cadmium telluride, uniaxial strain ∥ [001]: +3% | r²SCAN | mean atomic volume: 35 Å³ per atom; vs experimental value: unstrained CdTe (F-43m): volume = 34.01 Å³/atom (diffraction)
Ag4Au2TaNbS8 [P-4m2] | r²SCAN | mean atomic volume: 27 Å³ per atom
yttrium(III) selenide [P21/m] | LDA | mean atomic volume: 27 Å³ per atom
CoAl2 [Fm-3m] | MS-PBEl | mean atomic volume: 15 Å³ per atom
Fe7Ga [I4/mmm], +3% equibiaxial strain in (110) | r²SCAN+rVV10 | mean atomic volume: 12 Å³ per atom
IrRh2Pt [I-4m2] | TM | mean atomic volume: 14 Å³ per atom
AgCuIn2S2Te2 [C2] | r²SCAN | mean atomic volume: 27 Å³ per atom
ordered Mg0.4Cd0.6Te [I-4m2] | vdW-DF2 | mean atomic volume: 39 Å³ per atom
iron diphosphide [I4/mcm] | TM | mean atomic volume: 12 Å³ per atom
In2GaTe3 [P-3m1], -1% equibiaxial strain in (0001) | PET-MAD-S 1.6 (machine-learned potential) | mean atomic volume: 28 Å³ per atom
Hg3Mg5S5Se3 [P3m1] | GGA-PBEsol | mean atomic volume: 25 Å³ per atom
Cs2MgCl4 [I4/mmm] | r²SCAN | mean atomic volume: 31 Å³ per atom; vs experimental value: Cs2MgCl4 (Pnma): volume = 34.72 Å³/atom (diffraction)
GeGa2O4 [Ama2] | GGA-PBEsol | mean atomic volume: 15 Å³ per atom
WFe3Si2 [P4/mmm], uniaxial strain ∥ [100]: -0.75% | GGA-PBEsol | mean atomic volume: 11 Å³ per atom
CSi3 [P-6m2], +0.75% equibiaxial strain in (0001) | MEAM (force field) | mean atomic volume: 15 Å³ per atom
rutile tin dioxide [P42/mnm], -1% equibiaxial strain in (100) | rigid-ion Morse (force field) | mean atomic volume: 12 Å³ per atom; vs experimental value: unstrained SnO2 (P42/mnm): volume = 11.92 Å³/atom (diffraction)
Mg4Cu3AgAl4 [P2/m] | r²SCAN+rVV10 | mean atomic volume: 16 Å³ per atom
EuMn2P2 [P-3m1] | HSE06 (remark: doubtful) | mean atomic volume: 22 Å³ per atom
BaCu2Al [R-3m] | GGA-PBEsol | mean atomic volume: 22 Å³ per atom
CuGa3P2Te2 [P-4m2] | PET-MAD-S 1.6 (machine-learned potential) | mean atomic volume: 24 Å³ per atom
c-boron phosphide | TM | mean atomic volume: 11 Å³ per atom; vs experimental value: volume = 11.77 Å³/atom (diffraction)
Zr4PbGe [Imma] | HISS | mean atomic volume: 22 Å³ per atom
Sr2P2O7 [C2/m] | MACE-MPA-0 (machine-learned potential) | mean atomic volume: 15 Å³ per atom; vs experimental value: Sr2P2O7 (Pna21): volume = 14.42 Å³/atom (diffraction)
CuGaAl [F-43m] | LDA | mean atomic volume: 15 Å³ per atom